First-principles data

compound	space group	case	method	volume [Å³/atom]	expt.
Ti4Nb4W4CoCu3	P-43m	-	r2SCAN	15.5	-
Lu5TiZn6	Immm	-	HSE06	20.7	-
ilmenite-type ZnTiO3	R-3	-1% axial strain in the [0001] direction	HSE06	10.3	-
Sr4AsBr5	C2/m	-	r2SCAN	36.6	-
BeZn4S3Se2	I-4m2	-	r2SCAN	19.7	-
TaWRh4Ni2	P1	-	r2SCAN	13.5	-
MoCo	Pmma	-	SCAN+rVV10	12.5	-
Pb2CdZnSe4	Pm	at 1 gigapascals	PET-MAD-S 1.6 (machine-learned potential)	30.3	-
3R graphite (C)	-	-0.75% axial strain in the [11-20] direction	rev-vdW-DF2	8.7	unstrained C (R-3m): volume 8.74 Å³/atom (diffraction)
Ni2SnBi	P3m1	-	PBEsol	17.7	-
Ge2SnS3	Pmmn	-	AM05	21.5	-
Ni5Pd	P4/mmm	-	PBEsol	11.2	-
Ca8Pd6CuAg	Fmm2	(100) in-plane biaxial strain of -1.5%	r2SCAN	23.5	-
Pd4AuCuSn4	Pm	+1.2% uniaxial strain along [010]	r2SCAN	19.0	-
Cu2MgGeSe4	I-4	-	HSE06	22.9	-
Ti3SiC	Cmcm	-	LDA	12.9	-